hybrid DFT (HSE06) gives CdMg3O4 (Pm) a calculated lowest direct band-gap energy E_dir of 3.280 eV.
DFT-PBE gives Sn2Ge5Si5 (P3m1) a length of lattice vector a of 4.093 angstrom, a c of 20.07 angstrom, a crystal density of 4.226 g/cm^3, a mean nearest-neighbor separation of 2.466 angstrom, a shortest Si–neighbor distance in the first coordination shell of 2.352 angstrom and a longest Si–X distance (X = first-shell neighbor) of 2.622 angstrom.
DFT (LDA) predicts that ordered Cd0.5Hg0.5S (P3m1) ((10-10) biaxial strain, ε = +2.4%) has an elastic strain energy of 6.981 meV atom⁻¹ and a half-trace of the in-plane stress tensor (compression negative) of 2.005 GPa.
revPBE+D3(BJ) predicts that the lead zinc selenide PbZnSe2 (R-3m) ((0001) biaxial strain, ε = -1.2%) (remark: doubtful) has an electronic density of states near the Fermi level (within about 0.2 eV) of 0.053 states/eV per atom.
hybrid DFT (HSE06) predicts that cubic InN has a calculated lowest direct band-gap energy E_dir of 0.359 eV. Experimentally, it has a band gap of 0.61 eV (zincblende, direct).
DFT (r2SCAN) predicts that Cd2AsBr (R-3m) (lattice fixed to that of Cd2AsI) has a calculated Eg of 0.00 eV.
MACE-MPA-0 (machine-learned potential) gives FePd2PtNi4 (P4mm) (remark: without LO-TO splitting) a top zone-centre optical mode of 243 cm⁻¹.
DFT (LDA) predicts that ScAlCO (R-3m) has a mean atomic volume of 11.2 Å3/atom. When it is measured, the volume is 11.55 Å³/atom (293 K, diffraction).